DFT results

At the DFT-r2SCAN level, FeNi3 (#166) shows a volume per atom of 10.8 Å³/atom. In the lab, FeNi3 (Pm-3m) shows a volume of 11.14 Å³/atom (diffraction).

According to DFT-PBE, NaSbSr (#189) has a volume per atom of 32.3 Å³/atom.

According to r²SCAN+rVV10, thallium fluoride (#194) has a volume per atom of 25.0 Å³/atom. Experiment gives TlF (Pma2) a volume of 21.63 Å³/atom (diffraction).

At the DFT-r2SCAN level, CuGaLi2 (#129) shows a volume per atom of 13.8 Å³/atom.

According to DFT-PBE, HfLuRh2 (#225) has a volume per atom of 18.2 Å³/atom.

At the DFT-r2SCAN level, Na3Zr2Sn2N5 (R3m) shows a volume per atom of 15.1 Å³/atom.

At the DFT-r2SCAN level, NbBeH7 (I4/mmm) shows a volume per atom of 9.8 Å³/atom.

According to DFT-PBE, B4CrSiV3 (#59) has a volume per atom of 9.2 Å³/atom.

According to DFT-r2SCAN, Cu3GdO8Pb2Sr2 (#123) has a volume per atom of 14.4 Å³/atom.

According to r²SCAN+rVV10, Br12Rb4Sn3 (#148) has a volume per atom of 35.9 Å³/atom.

At the r²SCAN+rVV10 level, HgIBr (Cmc21) shows a volume per atom of 35.6 Å³/atom.

According to r²SCAN+U, lithium cobalt arsenate (#5) has a volume per atom of 9.9 Å³/atom.

According to DFT-PBE, Gd2HfTaN4 (P2/m) has a volume per atom of 12.9 Å³/atom.

At the DFT-r2SCAN level, CsZr5As3 (Cmcm) shows a volume per atom of 25.1 Å³/atom.

At the r²SCAN+U level, FeK2O5Y2 (#1) shows a volume per atom of 15.3 Å³/atom.

According to DFT-r2SCAN, CRu3Th (#221) (nonmagnetic calculation) has a volume per atom of 14.9 Å³/atom.

At the r²SCAN+rVV10 level, NaYO2 (P3m1) shows a volume per atom of 13.7 Å³/atom. Experimentally, NaYO2 (C2/c) has a volume of 13.62 Å³/atom (diffraction).

At the DFT-r2SCAN level, K2Se9Ta3 (#8) (nonmagnetic calculation) shows a volume per atom of 30.7 Å³/atom.

At the DFT-r2SCAN level, CuMgZn (#194) shows a volume per atom of 15.0 Å³/atom.

According to DFT-r2SCAN, Y8Rh3Si9 (Pm) has a volume per atom of 19.7 Å³/atom.

According to DFT-r2SCAN, YCoB4 (Imma) has a volume per atom of 9.5 Å³/atom.

At the DFT-r2SCAN level, Cd2Ni6Y11 (#8) shows a volume per atom of 23.6 Å³/atom.

According to DFT-r2SCAN, CoFe3Mn2 (#99) has a volume per atom of 12.2 Å³/atom.

According to DFT-r2SCAN, CoGa2Mn5 (#122) has a volume per atom of 13.0 Å³/atom.

According to DFT-HSE06, KNbSe3 (Cmc21) has a volume per atom of 28.8 Å³/atom.

According to r²SCAN+D4, LiScSe2 (#131) has a volume per atom of 20.4 Å³/atom.

According to DFT-r2SCAN, WO3 (P21/c) has a volume per atom of 13.3 Å³/atom. Measurements on WO3 (P4/nmm) find a volume of 13.83 Å³/atom (diffraction).

At the r²SCAN+rVV10 level, Br7Si3 (#148) shows a volume per atom of 29.9 Å³/atom.

At the DFT-r2SCAN level, Pa2NiP2 (P63/mmc) shows a volume per atom of 18.8 Å³/atom.

At the r²SCAN+U level, MgFe2F6 (C2/m) shows a volume per atom of 11.8 Å³/atom.

At the rev-vdW-DF2 level, KAsSeS (Cc) shows a volume per atom of 29.5 Å³/atom.

At the r²SCAN+rVV10 level, chloryl fluoride (#14) shows a volume per atom of 15.1 Å³/atom.